HSE06+D3(BJ) predicts that a two-dimensional structure of I2La2Pb (space group P-3m1) (3L) has a calculated lowest direct bandgap of 0.746 eV. r2SCAN+D4+SOC gives bismuth fluoride(1 0 0) surface (space group Cmcm) (9.5 Å slab) a calculated lowest direct bandgap of 4.371 eV. hybrid DFT (HSE06) predicts that AuRbS2(1 0 0) surface (space group Cmcm) (5.7 Å slab) has a calculated lowest direct bandgap of 2.598 eV. HSE12 predicts that a sheet of ZrSnTe4 (space group Cmc21) (1 layer) has a calculated lowest direct bandgap of 1.568 eV. DFT (PBEsol) predicts that AsGa3InN3(0 1 0) surface (space group Cm) (7.0 Å slab) has a calculated lowest direct bandgap of 0.656 eV. DFT (PBEsol) gives the (010) surface of ZnSiO3 (space group Pnc2) (3.6 Å film) a calculated lowest direct bandgap of 2.593 eV. HSE12 predicts that the (010) surface of TlHfS2F (space group P21/m) (7.3 Å film) has a calculated lowest direct bandgap of 3.674 eV. HSE12 gives InGaSe3 (space group P21/m) a calculated lowest direct bandgap of 1.695 eV. In the lab, SrZnO2 (Pnma) shows a band gap of 3.95 eV (nanostructure, optical absorption edge). BEEF-vdW gives strontium zincate(1 0 0) surface (space group Pnma) (5.8 Å slab) (remark: doubtful: the cells may differ in a second way, such as a distortion that only some of them made, so their differences needn't come from the stated change) a calculated lowest direct bandgap of 1.415 eV. r2SCAN+SOC gives cubic dizirconium carbide(0 0 1) surface (space group Fd-3m) (4.7 Å slab) (remark: doubtful: the gap is so narrow that the bands may be crossed or inverted) a calculated lowest direct bandgap of 0.124 eV. DFT (PBEsol) gives Ag2AuF6Ga(0 1 0) surface (space group C2/m) (17.1 Å slab) a calculated lowest direct bandgap of 1.396 eV. DFT (PBEsol) predicts that Cs2Pd3S4(1 1 0) surface (space group Fmmm) (5.4 Å slab) has a calculated lowest direct bandgap of 0.232 eV.